Simulation summary

Q: What does DFT (PBE) give for ScInGa2O6 (R3) (-3.6% uniaxial strain along [1-100], other dimensions held)?
A: The electron effective mass is 0.32 m_e.

Task: estimate the LAK result for platinum monosilicide (P2_13).
Answer: volume 15.3 Å³/atom
Measurements on PtSi (Pnma) find a volume of 14.79 Å³/atom (diffraction).

Task: estimate the DFT (PBEsol) result for Al3N2P (P3m1) (on the lattice of Ga3N2P).
Answer: calculated band gap 0.00 eV

Q: What does PBE+U give for InZn2Eu2 (P4/mbm)?
A: The volume is 27.6 Å³/atom.

Q: What does DFT (PBEsol) give for AgNaF2 (P4/mmm) (remark: doubtful: the gap is so narrow that the bands may be inverted)?
A: The electron effective mass is 0.44 m_e.

Task: estimate the DFT (PBEsol) result for SnGeSi6 (P1) (P1 order with 67% unlike pairs) (remark: doubtful: it includes the strain energy of another functional's geometry).
Answer: formation energy 0.08 eV/atom

Q: What does r2SCAN+rVV10 give for NbTaLi2O6 (P4/mmm)?
A: The calculated band gap is 2.02 eV.

Q: What does DFT (PBE) give for ZnFeSSe (Cm) (+2.4% biaxial strain in the (001) plane, other dimensions held)?
A: The largest spin moment on one atom is 3.192 μB, the energy relative to the unstrained cell is 9.888 meV/atom and the mean in-plane stress, positive in tension is 3.109 GPa.

Q: What does DFT (PBE) give for Ta3W2HfN6 (Pmm2)?
A: The calculated band gap is 0.00 eV.

Task: estimate the DFT (PBEsol) result for MoTiN (P3m1).
Answer: density of states within about 0.2 eV of the Fermi level 0.396 states/eV per atom, mean Fermi velocity 5.000 10⁵ m/s, Drude plasma energy (mean over directions) 4.894 eV, Drude plasma energy (in the basal plane) 4.781 eV, Drude plasma energy (along c) 5.111 eV and resistivity times mean free path, ρλ (mean over directions) 11.33 10⁻¹⁶ Ω m²

Q: What does DFT (PBE) give for Fe12LaSi6 (R-3m)?
A: The lattice constant a is 10.51 Å and the lattice constant c is 7.922 Å.

Task: estimate the DFT (LDA) result for SnPbAs2 (P-6m2) (on the lattice of PbSnSb2).
Answer: mean Fermi velocity 5.583 10⁵ m/s

Task: estimate the DFT (PBEsol) result for SnPb3SeTe3 (P4/mmm) (-0.5% uniaxial strain along [110]).
Answer: lattice constant a 4.448 Å, lattice constant c 12.63 Å, density 7.988 g/cm³, mean distance to the nearest neighbour 3.096 Å, shortest distance from Te to its first shell of neighbours 3.115 Å and longest distance from Te to its first shell of neighbours 3.267 Å

Q: What does PW91 give for SnSiGeC (R3m)?
A: The formation energy is 0.37 eV/atom.

Q: What does DFT (PBE) give for PdFeAs2Se2 (P2_1)?
A: The calculated smallest direct gap is 0.541 eV.

Q: What does SevenNet-l3i5 (machine-learned potential) give for TiZr3O8 (P-43m)?
A: The volume is 11.3 Å³/atom.

Q: What does HSEsol give for wurtzite AlAs (P63mc) (on the lattice of GaAs)?
A: The calculated band gap is 2.37 eV.
As measured, unstrained AlAs (zincblende, F-43m) has a band gap of 2.13 eV (300 K).

Task: estimate the DFT (PBEsol) result for AlInP2 (P-4m2).
Answer: calculated band gap 1.48 eV
In the lab, Al0.5In0.5P (alloy, F-43m) shows a smallest direct gap of 2.69 eV (film, 5 K).

Q: What does DFT (PBE) give for SnTaS8 (P422)?
A: The volume is 22.4 Å³/atom.

Q: What does DFT (PBE) give for Nb2InScO8 (P2) (remark: doubtful)?
A: The hole mass (harmonic mean over directions) is 2.529 m_e.

Task: estimate the PET-OMat-S+D3(BJ) (machine-learned potential) result for wurtzite cadmium(II) selenide (-0.5% uniaxial strain along [0001]).
Answer: volume 28.7 Å³/atom
Experimentally, unstrained CdSe (P63mc) has a volume of 28.05 Å³/atom (diffraction).

Q: What does CHGNet 0.3.0 (machine-learned potential) give for Zr2N2O (P1) (-1.5% uniaxial strain along [001])?
A: The energy relative to the unstrained cell is 0.894 meV/atom and the uniaxial stress, positive in tension is -1.500 GPa.

Q: What does DFT (PBE) give for SrSc2ZrO6 (P21/c)?
A: The calculated smallest direct gap is 3.072 eV.

Q: What does DFT (PBEsol) give for an isolated sheet of VWS4 (+2.4% biaxial strain in its plane)?
A: The calculated band gap is 0.00 eV.

Q: What does DFT (PBE) give for ScGaTa2O8 (Imm2)?
A: The hole mass (harmonic mean over directions) is 2.190 m_e.

Q: What does BLYP+D3 give for rutile GeO2 (P42/mnm) (at 8 GPa)?
A: The volume is 9.7 Å³/atom.
Measurements on GeO2 (P42/mnm) at ambient pressure find a volume of 9.21 Å³/atom (diffraction).

Task: estimate the DFT (PBEsol) result for an isolated sheet of W3S5Te (+1.5% biaxial strain in its plane) (remark: doubtful).
Answer: electron affinity 3.60 eV

Q: What does PET-MAD-S 1.6 (machine-learned potential) give for nickeline (NiAs) (P63/mmc) (at 10 GPa) (remark: without LO-TO splitting)?
A: The highest zone-center phonon is 338 cm-1.

Q: What does GW (G0W0@PBE) give for CsCl-type caesium bromide (+2.4% biaxial strain in the (110) plane, other dimensions held)?
A: The calculated band gap is 6.73 eV.
As measured, unstrained CsBr (Pm-3m) has a band gap of 7.3 eV.

Task: estimate the DFT (r2SCAN) result for a sheet of MoS2 (on the lattice of TaS2).
Answer: density of states within about 0.2 eV of the Fermi level 0.417 states/eV per atom

Task: estimate the GW (G0W0@PBE) result for B1 potassium hydride.
Answer: calculated smallest direct gap 6.108 eV

Q: What does DFT (PBE) give for Ga2Co3Mn3 (R-3m) (+1.2% biaxial strain in the (0001) plane) (remark: doubtful)?
A: The magnetic moment is 0.31 μB/atom.